| formula | symmetry | method | result | observed |
|---|---|---|---|---|
| cubic Li2AuGa | F-43m | LAK | average volume per atom 15.3 Å3/atom | volume = 14.81 Å³/atom (diffraction) |
| hexagonal TiNb2CN2 | P-6m2 | PBEsol | density 7.211 g cm⁻³; average nearest-neighbour interatomic distance 2.187 angstrom; unit cell dimension a 2.950 angstrom; c-axis lattice parameter 8.364 angstrom; average distance from the Nb site to its 6 nearest neighbors 2.223 angstrom | - |
| tetragonal ordered Ga0.5Al0.5Sb | I-42d | vdW-DF-cx | computed Eg 0.78 eV | - |
| rhombohedral ZrNbMoC2 | R3m | PBEsol | product of resistivity and electron mean free path in the ab plane 16.91 10⁻¹⁶ Ω m²; ρ0 × λ (∥ c) 19.34 10⁻¹⁶ Ω m²; Poisson's ratio (Voigt–Reuss–Hill average) 0.268; polycrystalline longitudinal sound velocity 7.198 km s⁻¹; transverse elastic wave velocity in the polycrystal 4.052 km s⁻¹; Debye temperature (elastic) 571.5 K | - |